Simulation summary

With DFT (r2SCAN), we obtain for W3CAs (space group Cmcm) an electronic density of states near the Fermi level (within about 0.2 eV) of 0.611 states/eV per atom.
Calculations on SnCdSeTe (space group P63mc, no. 186) (on the lattice of SnZnSeTe) with r2SCAN+rVV10 yield a mean NN distance of 2.707 angstrom and a ⟨d⟩ from the Cd site to its 3 NNs of 2.566 angstrom.
Calculations on BaTi2InO6 (space group Cm) with DFT-PBEsol yield a volume per atom of 15.4 A^3/atom.
Calculations on Zr3GeO8 (space group I-42m, no. 121) (at 4.5 GPa) with hybrid DFT (HSE06) yield a calculated band gap E_g of 5.81 eV.
Calculations on V6MoFe (space group P4/mmm) with SCAN+rVV10 yield a volume per atom of 12.9 A^3/atom.
With hybrid DFT (HSE06), we obtain for Zr3Ta5N8 (space group Amm2) (on the lattice of Ta5Nb3N8) a calculated band gap E_g of 0.00 eV.
With DFT-PBEsol, we obtain for Ca2HfTi3Ir4 (space group C222, no. 21) an electronic density of states near the Fermi level (within about 0.2 eV) of 0.772 states/eV per atom.
Calculations on V4Re3 (space group I4/mmm, no. 139) with PET-OMAD-S (machine-learned potential) yield a bulk modulus B of 256 GPa.
Calculations on TaNbSe5 (space group Pm, no. 6) with DFT-PBEsol yield a volume per atom of 27.6 A^3/atom.
Calculations on AgCd2GaO4 (space group Aem2, no. 39) with BLYP (remark: doubtful: it includes the strain energy of another functional's geometry) yield a formation energy of -1.09 eV/atom.
With hybrid DFT (HSE06), we obtain for CdAlPTe (space group R3m) a calculated band gap E_g of 1.07 eV.
With DFT (r2SCAN), we obtain for Cu4ZnHgSn2Se6Te2 (space group Cm, no. 8) (+1.5% uniaxial strain along [010]) a length of lattice vector a of 11.58 angstrom, a unit-cell parameter b of 8.415 angstrom, a lattice parameter c of 8.339 angstrom, a calculated density of 6.077 g cm⁻³, a mean NN distance of 2.482 angstrom and a shortest center-to-vertex distance in the Sn coordination polyhedron of 2.573 angstrom.
Calculations on CaSc2O4 (space group Pnma) (+5.4% shear strain between [100] and [010]) with MN12-SX yield a calculated band gap E_g of 5.48 eV.
Calculations on InAl3N2As2 (space group R3m, no. 160) with MACE-MPA-0 (machine-learned potential) (remark: without LO-TO splitting) yield a highest-frequency Γ mode without LO–TO splitting of 650 cm^-1.
With HSEsol, we obtain for Cd2RhAl3 (space group R-3m, no. 166) (at 10 GPa) an electronic density of states near the Fermi level (within about 0.2 eV) of 0.219 states/eV per atom.
With PET-OMat-S (machine-learned potential), we obtain for CaLa2Ag6 (space group P6/mmm) a formation energy of -0.30 eV/atom.
In the lab, Zr3Au (Pm-3n) shows a volume of 20.64 Å³/atom (diffraction). Calculations on Zr3Au (space group P4/mmm, no. 123) with DFT-PBEsol yield a volume per atom of 20.8 A^3/atom.
Calculations on Ba2HfGeO6 (space group P4/mmm, no. 123) with DFT-PBEsol yield a length of lattice vector a of 4.081 angstrom, a lattice parameter c of 7.906 angstrom, a calculated density of 7.842 g cm⁻³, a mean NN distance of 2.132 angstrom, a shortest center-to-vertex distance in the O coordination polyhedron of 1.855 angstrom and a largest O–ligand distance in the first coordination shell of 2.040 angstrom.
Calculations on ScTaN2O (space group P4mm, no. 99) with DFT-PBEsol yield a formation energy of -1.87 eV/atom.
With DFT-PBEsol, we obtain for LuAuPd4 (space group F-43m, no. 216) a polycrystalline longitudinal elastic wave velocity v_l of 4.362 km s⁻¹, a polycrystalline shear wave velocity of 2.228 km s⁻¹ and an elastic Debye temperature θ_D of 291.1 K.
With SevenNet-l3i5+D3(BJ) (machine-learned potential), we obtain for Cd4Mg3S2Se5 (space group R3m, no. 160) (+1.2% biaxial strain in the (11-20) plane) an E_strained − E_unstrained of 2.234 meV per atom and an avg. in-plane stress (+ = tension) of 1.432 GPa.
Calculations on YScO4 (space group Cm) (+1% biaxial strain in the (001) plane, other dimensions held) with DFT (r2SCAN) yield a calculated E_g^dir of 4.000 eV.
With DFT (r2SCAN), we obtain for BiAs3Se6 (space group P21/m, no. 11) (-0.75% biaxial strain in the (001) plane) a volume per atom of 26.8 A^3/atom.
With hybrid DFT (HSE06), we obtain for AgRu2Al3In (space group Amm2) an electronic density of states near the Fermi level (within about 0.4 eV) of 0.218 states/eV per atom.
Calculations on Ir3Ni3Ge2Si2 (space group Cm, no. 8) with DFT-PBEsol yield a volume per atom of 13.8 A^3/atom.
With BEEF-vdW, we obtain for NaBe4As3 (space group P4/mmm, no. 123) (remark: doubtful: the gap is so narrow that the bands may be inverted) an electron effective mass m* of 0.42 m_e.
Calculations on ZrTiSi2 (space group Pmm2) with DFT (r2SCAN) yield a length of lattice vector a of 3.737 angstrom, a unit-cell parameter b of 7.571 angstrom, a lattice parameter c of 9.328 angstrom, a calculated density of 4.914 g cm⁻³, a mean NN distance of 2.650 angstrom and a shortest center-to-vertex distance in the Ti coordination polyhedron of 2.589 angstrom.
Calculations on Cr2Ni3 (space group I4/mmm, no. 139) with SevenNet-l3i5 (machine-learned potential) yield an elastic constant C44 of 100.7 GPa, a ν_H of 0.344, a polycrystalline longitudinal elastic wave velocity v_l of 6.362 km s⁻¹, a polycrystalline shear wave velocity of 3.102 km s⁻¹ and an elastic Debye temperature θ_D of 468.0 K.
With DFT-PBEsol, we obtain for Co2Pt2PdNi (space group P4mm, no. 99) (-0.75% biaxial strain in the (001) plane) a magnetization M of 0.91 Bohr magnetons per atom.
Calculations on TaNb2WC4 (space group R3m, no. 160) with DFT-PBEsol yield an electronic density of states near the Fermi level (within about 0.2 eV) of 0.346 states/eV per atom, a modulus of rigidity (Hill average) of 217.7 GPa, a VRH-averaged elastic modulus E of 539.0 GPa, an elastic constant C11 of 617.5 GPa, an elastic constant C12 of 183.8 GPa and an elastic constant C13 of 227.9 GPa.
Calculations on Rh2Pt2Ni3Al7 (space group P4/mmm, no. 123) with DFT (r2SCAN) yield a bulk modulus B of 195 GPa.
Calculations on MoPt2 (space group Immm, no. 71) (+1% biaxial strain in the (010) plane) with optB88-vdW yield an electronic density of states near the Fermi level (within about 0.2 eV) of 0.624 states/eV per atom and a Fermi velocity averaged over the Fermi surface of 5.187 10⁵ m/s.